Simulation summary

* Ta2AlCo5 (C222, orthorhombic), +2.4% uniaxial strain along [100]: MACE-MPA-0 (machine-learned potential) lowest zone-centre optic mode frequency (negative when imaginary) 70.01 cm-1
* ordered Cs2S0.5Te0.5 (R-3m, rhombohedral): HSE06 hybrid DFT calculated Eg^dir 2.805 eV, reciprocal of the direction-averaged inverse hole effective mass 2.336 m_e
* BaSrCu2P2 (P-3m1, trigonal): PET-OMAD-S (machine-learned potential) C44 39.67 GPa, Poisson's ratio (Voigt–Reuss–Hill average) 0.233, polycrystalline longitudinal sound velocity 4.716 km s⁻¹, transverse wave speed cT in a polycrystalline solid 2.784 km s⁻¹, Debye temperature (elastic) 331.4 K
* Ru2GeSb (Pmc2_1, orthorhombic): DFT (PBEsol) lowest zone-centre optic mode frequency (negative when imaginary) 96.35 cm-1, dimensionless electron–phonon coupling λel-ph 0.340, electron mean free path (EMFP) at 300 K 3.354 nm
* LuKO2 (R-3m, rhombohedral): N12 formation enthalpy -2.4 eV atom⁻¹
* TaRuO4 (Cmmm, orthorhombic): CHGNet 0.3.0 (machine-learned potential) (remark: without LO-TO splitting) ω_max(Γ) 619 cm-1
* pyrite-type PbO2 (Pa-3), +1.5% shear strain between [110] and [001]: r2SCAN meta-GGA lowest zone-centre optic mode frequency (negative when imaginary) 24.49 cm-1
* KBiO2 (C2/c, monoclinic): B1WC calculated Eg^dir 2.785 eV
* BaSnSeO6 (P312, trigonal): r2SCAN meta-GGA lowest zone-centre optic mode frequency (negative when imaginary) 95.27 cm-1, orientationally averaged electronic relative permittivity εr,∞ 3.351, polarization-averaged long-wavelength refractive index 1.831, birefringence Δn (ne − no) -0.131
* NaLiZnSe2 (P3m1, trigonal): PET-OMat-S (machine-learned potential) GH 18.02 GPa, Young's modulus (Voigt–Reuss–Hill average) 45.61 GPa, C11 68.99 GPa, C12 24.92 GPa, C13 14.36 GPa, C33 51.73 GPa
* Be3Zn5S5Se3 (P3m1, trigonal): r²SCAN0 calculated band gap Eg 3.9 eV
* Cd5MgSSe5 (R3, rhombohedral): DFT (PBEsol) average electron effective mass 0.09 m_e
* Rh5Zn (P4/mmm, tetragonal), +0.8% biaxial strain in the (001) plane: r2SCAN meta-GGA cell volume per atom 14 Å^3/atom
* SrSi (Pnma): r2SCAN meta-GGA density 3.484 g/cm³, average nearest-neighbor distance ⟨dNN⟩ 2.867 Å, unit-cell parameter a 8.908 Å, unit-cell edge length b 4.046 Å, lattice parameter c 6.121 Å, mean bond length between the Sr site and its 7 nearest neighbours 3.305 Å; vs measured: SrSi (Cmcm): density 3.49 g/cm³ (X-ray)
* PdAg3 (Pm-3m, cubic): EAM (force field) cell volume per atom 16 Å^3/atom
* SrPtO3 (Imma, orthorhombic), +1% biaxial strain in the (100) plane: AM05 (remark: doubtful: the gap is so narrow that the bands may be crossed or inverted) calculated Eg^dir 0.192 eV
* Nb5Ta (C2/m, monoclinic): HSE06 hybrid DFT cell volume per atom 18 Å^3/atom
* Sr6ZrO8 (Fm-3m, cubic), at 4 GPa: DD-RSH-CAM calculated Eg^dir 7.005 eV
* TiV2CN2 (P-3m1): HSEsol calculated band gap Eg 0.0 eV
* Pb2SiGe3 (Cm): r²SCAN+SOC DOS near EF (about ±0.2 eV) 0.079 states/eV per atom
* PbSe (R-3m): BEEF-vdW (remark: doubtful: it relaxed to a cell whose proportions differ from the given one's by over 8%) cell volume per atom 37 Å^3/atom; vs measured: PbSe (Fm-3m): volume 28.45 Å³/atom (120 K, diffraction)
* Zr2Ti2Se3S5 (Cm, monoclinic): r²SCAN+D3(BJ) cell volume per atom 22 Å^3/atom
* Ti2SiC (P63/mmc): HSE06 hybrid DFT cell volume per atom 13 Å^3/atom
* L12 Ni3In: HSE06 hybrid DFT DOS near EF (about ±0.2 eV) 0.331 states/eV per atom, spin polarization near the Fermi level 1.86 %, maximum local spin moment 0.568 Bohr magnetons